Calculated properties

1. Mg2C3 [Pnnm], +6.75% shear strain between [001] and [010]: HISS computed electronic band gap 2.81 eV
2. CdHg4STe4 [Imm2]: r2SCAN meta-GGA crystal density 7.259 g/cc, mean distance to the closest neighbouring atom 2.766 Å, cell parameter a 4.568 Å, lattice parameter b 4.573 Å, cell length c 31.91 Å, average of the 4 shortest interatomic distances from the Cd site 2.715 Å
3. Cd2Zn3S4Se [I-4m2]: r²SCAN+D4 lowest zone-center optical phonon frequency (negative if imaginary) 33.07 cm-1, one-third of the trace of the high-frequency dielectric tensor 5.731, zero-frequency electronic refractive index (directional average) 2.394
4. SnGeSiO6 [P312, No. 149]: revPBE0 computed electronic band gap 4.93 eV
5. CsSiTe3 [P-1, No. 2]: PET-OMat-S+D3(BJ) (machine-learned potential) V/N 37.8 Å3/atom
6. Heusler InAg2La: HISS V/N 23.6 Å3/atom; vs observed: volume 22.90 Å³/atom (diffraction)
7. Fe7Pd2 [P-31m, No. 162], same cell size and shape as Co2Fe7: LAK total magnetic moment per atom 2.13 Bohr magnetons per atom
8. CdHg2ZnTe4 [Amm2]: HSE06 hybrid DFT ΔEf -0.43 eV atom⁻¹
9. CrRbTe2 [R3m, No. 160]: PET-OMat-S (machine-learned potential) frequency of the highest optical mode at Γ in the computed cell 216.9 cm-1
10. SnCdCu2STe3 [Cm, No. 8]: DFT (PBEsol) Debye temperature from elastic constants 207.2 K
11. GaRh7 [Fm-3m, No. 225]: DFT (PBEsol) (remark: doubtful) average DOS within approximately ±0.2 eV of the Fermi level 1.090 states/eV per atom
12. Al5In [P4/mmm, No. 123]: DFT (PBEsol) V/N 17.8 Å3/atom
13. BiAlCaO [P63mc, No. 186]: HSE06 hybrid DFT computed electronic band gap 1.43 eV
14. Na2O [P42/mnm, No. 136]: PET-MAD-S 1.6 (machine-learned potential) (remark: without LO-TO splitting) highest Γ-point phonon frequency 360 cm-1
15. CdPt2Ba [R-3m, No. 166]: r2SCAN meta-GGA average DOS within approximately ±0.2 eV of the Fermi level 0.444 states/eV per atom, average Fermi velocity 6.652 10⁵ m/s
16. ZrNi2Si2 [I4/mmm], +2.4% biaxial strain in the (001) plane: DFT (PBEsol) average DOS within approximately ±0.2 eV of the Fermi level 0.531 states/eV per atom, energy difference ΔE with respect to the unstrained lattice 10.79 meV per atom, mean biaxial stress (tension positive) 5.220 GPa